DFT results

DFT (r2SCAN) run on Sr4Ga2Ge2BiAs in Pm, on the lattice of Sr4Al2Ge2BiAs finished: density of states within about 0.2 eV of the Fermi level = 0.247 states/eV per atom
DFT (r2SCAN) run on Co1 Ti2 in I4/mcm, No. 140 finished: volume = 14.7 Å³/atom; vs experimental value: Co1 Ti2 (Fd-3m): volume 12.70 Å³/atom (diffraction)
DFT (r2SCAN) run on Pb5 Pt2 in R3̄m, No. 166 finished: density = 12.54 g/cm³, mean distance to the nearest neighbour = 2.916 Å, lattice constant a = 4.743 Å, lattice constant c = 29.08 Å, mean distance from the Pb site to its first shell of neighbours = 3.135 Å
hybrid DFT (HSE06) run on Bi3 Co2 Mn1 S6 in C2/m, No. 12 (remark: doubtful) finished: energy of formation = -0.43 eV/atom
optPBE-vdW run on C3 La2 W2 in C2/m, No. 12 finished: volume = 16.7 Å³/atom
DFT (r2SCAN) run on Ag2AuGa4 in C2/m finished: bulk modulus = 69 GPa
rMS-RPBEl run on N1 Zn1 in F4̄3m, No. 216 finished: reflectance at 589 nm = 86.46 %, refractive index at 589 nm = 0.388, extinction coefficient at 589 nm = 3.090, refractive index at 193 nm = 2.094, extinction coefficient at 193 nm = 0.469
optB86b-vdW run on Ag2CuPTe4 in I-4 (remark: doubtful: it includes the strain energy of another functional's geometry) finished: energy of formation = 0.08 eV/atom
hybrid DFT (HSE06) run on Co2 Pt1 V3 in P4/mmm, No. 123 finished: energy of formation = -0.07 eV/atom
DFT (LDA) run on Cl1 Cs2 Cu1 I5 Mn1 in Fmm2, No. 42, two-up, one-down spin sequence finished: largest spin moment on one atom = 3.755 μB, energy relative to the parallel start = 3.010 meV per Mn atom
WC run on Ni6IrCo in P4/mmm finished: net moment = 0.80 μB/atom
optB88-vdW run on S1 Se3 Ti5 in Cm, No. 8 finished: calculated band gap = 0.00 eV
HSEsol run on Al1 F6 K3 in Fm3̄m, No. 225, +2% (001) biaxial strain finished: calculated band gap = 8.25 eV
GFN1-xTB (tight binding) run on Hf1 S4 Se4 Ti2 Zr1 in C2/m, No. 12, under an applied pressure of 4 GPa (remark: doubtful: it relaxed to a cell whose proportions differ from the given one's by over 8%) finished: volume = 19.1 Å³/atom
r²SCAN+rVV10 run on Co4 Ge2 Si2 Ta3 in Immm, No. 71, cell parameters taken from Zr₃Co₄Ge₂Si₂ finished: density of states within about 0.4 eV of the Fermi level = 0.534 states/eV per atom
DFT (PBEsol) run on changchengite (IrBiS), uniaxially strained by -1.2% along [001] finished: calculated band gap = 0.69 eV
GFN1-xTB (tight binding) run on Al1 As1 Ga3 P2 Sb1 in P1, No. 1 finished: volume = 23.7 Å³/atom
SCAN run on Mo1 Pt7 in I4/mmm, No. 139 (remark: doubtful: it includes the strain energy of another functional's geometry) finished: energy of formation = -0.18 eV/atom
OFR2 run on Co1 Si2 in P6/mmm, No. 191 finished: energy of formation = 0.41 eV/atom; vs experimental value: Co1 Si2 (Fm-3m): formation enthalpy -103 kJ/mol
hybrid DFT (HSE06) run on Cu1 Na1 Se1 in P6₃/mmc, No. 194 finished: volume = 20.3 Å³/atom; vs experimental value: Cu1 Na1 Se1 (P4/nmm): volume 19.11 Å³/atom (diffraction)
MS-B86bl run on Cs1 Cu2 F6 Rb1 in I422, No. 97, under an applied pressure of 6 GPa finished: calculated band gap = 0.00 eV
PBEsol+SOC run on Al2 Hg5 in I4/mmm, No. 139, under an applied pressure of 2.5 GPa finished: density of states within about 0.2 eV of the Fermi level = 0.379 states/eV per atom
DFT (PBEsol) run on Au1 In2 in Pnma, No. 62, -1% (010) biaxial strain finished: volume = 21.8 Å³/atom; vs experimental value: unstrained Au1 In2 (Fm-3m): volume 22.91 Å³/atom (diffraction)
hybrid DFT (HSE06) run on In3Al3P4As2 in P3m1 finished: lattice constant a = 4.058 Å, lattice constant c = 19.95 Å, density = 4.080 g/cm³, mean distance to the nearest neighbour = 2.456 Å, shortest distance from As to its first shell of neighbours = 2.439 Å, longest distance from As to its first shell of neighbours = 2.561 Å
MS2 run on B2 In2 N3 P1 in Imm2, No. 44, cell parameters taken from In₂B₂N₃As (remark: doubtful: the gap is so narrow that the bands may be crossed or inverted) finished: calculated band gap = 0.14 eV
MACE-MPA-0 (machine-learned potential) run on Mg5 Sc3 in I4/mmm, No. 139 finished: elastic constant C44 = 45.58 GPa, Poisson's ratio (Hill average) = 0.270, longitudinal speed of sound in a polycrystal = 5.961 km/s, transverse speed of sound in a polycrystal = 3.346 km/s, elastic Debye temperature = 390.4 K
hybrid DFT (HSE06) run on Zn2STe in R3m finished: calculated smallest direct gap = 1.300 eV
LDA+SOC run on Au1 Ba1 Ge2 Pd1 in I4̄m2, No. 119 finished: density of states within about 0.2 eV of the Fermi level = 0.582 states/eV per atom
r²SCAN+D3(BJ) run on C₆H₈N₂O₂ in P2₁/c, No. 14 (remark: doubtful) finished: lattice constant a = 3.965 Å, shortest distance from N to its first shell of neighbours = 1.286 Å; vs experimental value: a = 3.997, b = 8.918, c = 8.925 Å (single crystal, 173 K, single-crystal X-ray diffraction, on the paper's own axes)
DFT (PBEsol) run on Au1 F1 Sr1 Te1 in P4/nmm, No. 129 finished: energy of formation = -1.84 eV/atom
r²SCAN+D3(BJ) run on Mo2 O8 Zr1 in C2/m, No. 12, uniaxially strained by -0.8% along [001] finished: longest distance from O to its first shell of neighbours = 1.795 Å, mean transverse strain = 0.062 %
DFT (LDA) run on WMoO6, sheet, -0.8% biaxial strain in its plane finished: hole mass (harmonic mean over directions) = 1.188 m_e